InGaPAs (space group Pmm2) was studied in HSE06, where its computed energy band gap equals 1.11 eV.
orthorhombic PtLaMg₂ (space group Cmcm, #63) was studied in optB86b-vdW, where its computed energy band gap equals 0.00 eV.
Within HSE06, the tetragonal Ga₂AgPt₂ (100) surface (space group P4/mbm, #127) (thickness t = 3.7 Å) is found to have a computed energy band gap of 0.00 eV.
tetragonal PdRu₂Hf₃ (space group P4/mmm, #123) was studied in r²SCAN+SOC, where its computed energy band gap equals 0.00 eV.
Within HISS, the orthorhombic SrLi₂AsH (100) surface (space group Cmcm, #63) (thickness t = 4.2 Å) is found to have a computed energy band gap of 2.25 eV.
A (100)-oriented film of Ni₃Rh (t_film ≈ 8 Å, surface ∥ parent {0001}_hex, Co replacing the outermost Ni) was studied in HSE06, where its computed energy band gap equals 0.00 eV.
The (010) surface of CuSnBiTe3 (space group P21/m) (8.5 Å film) was studied in HSE06, where its computed energy band gap equals 1.51 eV.
Within HSE06, the tetragonal Cu₄Ni₅ (001) surface (space group I4/mmm, #139) (thickness t = 5.2 Å) is found to have a computed energy band gap of 0.00 eV.
Within HSE03, monoclinic ordered Ga₀.₂Al₀.₈P₀.₄Sb₀.₆ (space group Cm, #8) is found to have a computed energy band gap of 1.27 eV.
Within HISS, Ca2MgPAs (space group Cmc21) is found to have a computed energy band gap of 2.40 eV.
In the lab, CsSnCl3 (P21/c) shows an optical gap of 3.33 eV (at room temperature, by UV-visible absorption spectroscopy, on a powder). monoclinic CsSnCl3 (space group P21/c) was studied in r²SCAN, where its computed energy band gap equals 2.83 eV.
tetragonal IrFe₇ (space group I4/mmm, #139) was studied in r²SCAN, where its computed energy band gap equals 0.00 eV.
orthorhombic Zn₂Er (space group Imma, #74) was studied in HSE06, where its computed energy band gap equals 0.00 eV.
triclinic NiPtS₄ (space group P-1, #2) was studied in HISS, where its computed energy band gap equals 0.00 eV.
Within r²SCAN, the tetragonal Ru₅NbTa₂Ti₂ (101) surface (space group P4/mmm, #123) (thickness t = 12.0 Å) is found to have a computed energy band gap of 0.00 eV.
the monoclinic CoZrSi (010) surface (space group P2₁/m, #11) (thickness t = 5.7 Å) was studied in HSE06, where its computed energy band gap equals 0.00 eV.